trigonal Sn3S5Te (space group P3m1)
functional: HSE
DOS within ~0.2 eV of EF: 0.104 states/eV per atom

tetragonal BaAgPSe4 (space group I-4), in the BaAgPS4 lattice
functional: MGGAC
theoretical VBM–CBM gap: 1.9 eV

cubic CaLa2O4 (space group Fd-3m)
functional: r²SCAN
elastic modulus C44: 41.12 GPa
ν (Hill average): 0.332
longitudinal wave velocity of the polycrystalline aggregate: 5.465 km s⁻¹
isotropic aggregate VS: 2.744 km s⁻¹
ΘD (elastic): 345.6 K

tetragonal Rb2GeClBr5 (space group I4mm)
functional: r²SCAN
average electron effective mass: 0.39 m_e

rhombohedral Nb7Ni (space group R-3m), in the Nb7Pt lattice
functional: r²SCAN
⟨dNN⟩: 2.772 Å
mean distance d_avg of the 14 nearest atoms from the Ni site: 3.016 Å

rhombohedral Co2PtAl4 (space group R-3m)
functional: MACE-MPA-0 (machine-learned potential)
volume per atom: 14 Å³ per atom

cubic SrPtF6 (space group Fm-3m), biaxially strained by +1.5% in the (001) plane
functional: DFT-LDA
strain energy: 4.571 meV/atom
mean in-plane stress σ∥ (positive = tensile): 2.395 GPa

tetragonal HgTa2O6 (space group P4_2/mnm)
functional: GGA-PBEsol
remark: without LO-TO splitting
maximum zone-center phonon frequency (no LO-TO splitting): 892 cm^-1

orthorhombic Co4PtFe (space group Pmm2)
functional: LAK
DOS within ~0.2 eV of EF: 0.671 states/eV per atom
near-EF spin polarization: -65.19 %
maximum local spin moment: 3.083 Bohr magnetons

Cu4PbSiS4Se2 (space group Cm), -1.2% biaxial strain in the (001) plane
functional: SevenNet-0 (machine-learned potential)
strain energy: 1.428 meV/atom
mean in-plane stress σ∥ (positive = tensile): -0.916 GPa

tetragonal Sr2BiI (space group P4/mmm)
functional: GGA-PBEsol
mass per unit volume: 5.601 g/cc
⟨dNN⟩: 3.304 Å
a: 4.788 Å
unit-cell parameter c: 6.609 Å
mean distance d_avg of the 6 nearest atoms from the Sr site: 3.359 Å

rhombohedral Ag3AsO4 (silver arsenate) (space group R3c), under uniaxial strain of -0.5% in the [11-20] direction
functional: HSE
theoretical VBM–CBM gap: 1.3 eV
experimental value: Ag3AsO4 (P-43n): optical gap 1.55 eV (from a Tauc plot for direct transitions, at an unstated temperature, by diffuse reflectance, on a powder)

TiIr (space group P4/mmm), -1.6% uniaxial strain along [001]
functional: HSE
remark: doubtful
strain energy: 2.946 meV/atom

URe2 (space group P63/mmc), +1% uniaxial strain along [0001]
functional: r²SCAN
a: 5.493 Å
unit-cell parameter c: 8.233 Å
mass per unit volume: 18.85 g/cc
⟨dNN⟩: 2.638 Å
d_min(U–first shell): 2.664 Å
longest U bond length in the first coordination shell: 2.664 Å
experimental value: unstrained URe2 (C14, P63/mmc): a = 5.405 Å (high-temperature form, above 180 C)

hexagonal La2O3 (space group P-3m1)
functional: HSE
theoretical VBM–CBM gap: 5.3 eV
experimental value: band gap 6.0 eV

W2S3Se (space group R3m), -3.6% biaxial strain in the (0001) plane
functional: rVV10
theoretical minimum direct band gap: 1.841 eV

rhombohedral C3H12AlN (space group R3m)
functional: RS-DDH
theoretical VBM–CBM gap: 8.7 eV

CaGe2O5 (space group P-1)
functional: GW (G0W0 from HSE06)
theoretical VBM–CBM gap: 5.7 eV

tetragonal Sb3S2 (space group I4/mmm)
functional: r²SCAN
DOS within ~0.2 eV of EF: 0.470 states/eV per atom

tetragonal Ni2FeGaN (space group P4/mmm)
functional: DFT-LDA
DOS within ~0.2 eV of EF: 0.431 states/eV per atom
near-EF spin polarization: 0.59 %
maximum local spin moment: 1.725 Bohr magnetons

PbMgS2 (space group P3m1)
functional: r²SCAN
directional harmonic mean hole mass ⟨1/mh*⟩⁻¹: 0.660 m_e

Ga2SiGeO6 (space group P31m), at 9 GPa
functional: GGA-PBEsol
average electron effective mass: 0.36 m_e

tetragonal CaV2In4 (space group I4/mmm), in the CaTi2In4 lattice
functional: GGA-PBEsol
DOS within ~0.2 eV of EF: 0.765 states/eV per atom
near-EF spin polarization: -13.11 %
maximum local spin moment: 0.623 Bohr magnetons

RhCo7 (space group Fm-3m), +1.5% biaxial strain in the (001) plane
functional: SOGGA
DOS within ~0.2 eV of EF: 1.242 states/eV per atom
near-EF spin polarization: -62.07 %
maximum local spin moment: 1.800 Bohr magnetons